Simulation summary

the GeSiO4 (100) surface (Cmmm) (12.3 Å film) was studied in TPSS, where its ionization potential equals 8.09 eV.

Within PBE, Au at the Ag position in Ca4Ag2PbBi (R-3m) (1 in 8) (remark: doubtful) is found to have a density of states within about 0.4 eV of the Fermi level of 0.309 states/eV per atom.

Ca4Zr4S7O5 (P1) was studied in r²SCAN, where its mean electron mass equals 2.09 electron masses.

NaBi (P4/mmm) was studied in optB88-vdW, where its density of states within about 0.2 eV of the Fermi level equals 0.393 states/eV per atom and its mean Fermi velocity equals 10.17 10⁵ m/s.

GaAlAsBi (R3m) was studied in r²SCAN, where its density of states within about 0.2 eV of the Fermi level equals 0.048 states/eV per atom.

ZrNb2CN2 (C2/m) was studied in PBEsol, where its density of states within about 0.4 eV of the Fermi level equals 0.400 states/eV per atom.

CoNiAl2 (P21) was studied in r²SCAN, where its density of states within about 0.4 eV of the Fermi level equals 0.651 states/eV per atom.

Within HSE06@PBE, Ge2SnSiO8 (P1) is found to have a calculated widest gap near the Fermi level of 5.187 eV and a calculated gap between filled and empty levels of 5.187 eV.

Hf at the Ti position (site 1 of 2) in Ti2TaNbRu4 (P4/mmm) (25% Hf) was studied in PBE (remark: doubtful), where its density of states within about 0.4 eV of the Fermi level equals 0.854 states/eV per atom.

A sheet of NbNBr (P3m1) (3 layers) was studied in LDA, where its density of states within about 0.2 eV of the Fermi level equals 1.135 states/eV per atom.

Within HSE06@PBE, an isolated sheet of MoSe2 is found to have an electron affinity of 3.48 eV.

the ScAlN2 (010) surface (C2/m) (4.5 Å film) was studied in PW91 (remark: doubtful: it includes the strain energy of another functional's geometry), where its surface energy equals 2.90 J/m².

Within LDA, Na2ReI6 (R-3) is found to have a net moment of 0.33 μB per atom.

Within PBEsol, the beta-Y2Si2O7 (110) surface (16.1 Å film) is found to have an ionization potential of 6.38 eV.

Ba at the La position in La2ZnTiO6 (R-3) (1 in 6) was studied in PBEsol, where its lattice constant a equals 5.612 Å, its lattice constant c equals 13.42 Å, its mean distance from the doped site to its 3 nearest neighbours equals 2.645 Å and its change in volume per atom equals 0.815 %.

Within r²SCAN, the ScInO3 (0001) surface (R-3) (14.2 Å film) is found to have an electron affinity of 2.86 eV.

Within PBEsol, the Pb4SSeTe2 (010) surface (C2/m) (8.8 Å film) is found to have a surface energy of 0.34 J/m².

Within r²SCAN+D4, the In2GaSb2As (010) surface (Cm) (9.0 Å film) (remark: doubtful: it includes the strain energy of another functional's geometry) is found to have a surface energy of 0.57 J/m².

Within MACE-MPA-0 (machine-learned potential), the InAlN2 (11-20) surface (P3m1) (8.3 Å film) is found to have a surface energy of 1.31 J/m².

Experiment gives HfSiO4 (amorphous) a band gap of 6.0 eV. HfSiO4 (I41md) was studied in PBE0@PBE, where its calculated band gap equals 6.04 eV.

Within LAK, ScInGa2O6 (R3) (remark: doubtful: the cell isn't fully relaxed) is found to have an energy of formation of -2.53 eV per atom.

Within PBEsol, the (100) surface of CrCS (Pmn21) (5.8 Å film) is found to have a mean distance to the nearest neighbour of 1.795 Å and a shortest distance between two atoms of 1.703 Å.

Cd at the Y position (site 3 of 4) in YInN2 (Imm2) (1 in 8) was studied in PBE, where its calculated gap between filled and empty levels equals 0.000 eV.

As measured, bulk SiO2 (P42/mnm) has an optical gap of 8.75 eV (single crystal, 290 K, optical absorption threshold). Within HSE06@PBE, a (0001)-oriented surface of quartz (SiO2) (P3221) (12.7 Å film) is found to have a calculated smallest direct gap of 5.865 eV.

A sheet of HAlSO was studied in PBE+D4, where its electron affinity equals 1.45 eV.

Within LDA, the CdHgSSe (11-20) surface (R3m) (6.3 Å film) is found to have a calculated band gap of 1.00 eV.

L12 Sc3In was studied in PET-MAD-S 1.6 (machine-learned potential), where its energy of formation equals -0.34 eV per atom.

The (11-20) surface of PtSeTe (P3m1) (11.8 Å film) was studied in PBE, where its density of states within about 0.2 eV of the Fermi level equals 0.403 states/eV per atom.

Within PBEsol, NiAsP (Pca21) is found to have a density of states within about 0.4 eV of the Fermi level of 0.230 states/eV per atom.

CsLiS (P63/mmc) was studied in r²SCAN, where its lattice constant a equals 4.269 Å, its lattice constant c equals 10.58 Å, its density equals 3.419 g/cm³, its mean distance to the nearest neighbour equals 2.848 Å and its shortest distance between two atoms equals 2.465 Å.

Within PBE+D3(BJ), an isolated sheet of 4H-SnS2 (P63mc) (2 layers) is found to have a mean distance to the nearest neighbour of 2.584 Å, a height between the outermost atoms of 8.819 Å and a mean spacing of the layers of 5.854 Å.

The (010) surface of LiBC5 (Amm2) (15.3 Å film) was studied in PBE, where its work function equals 5.19 eV.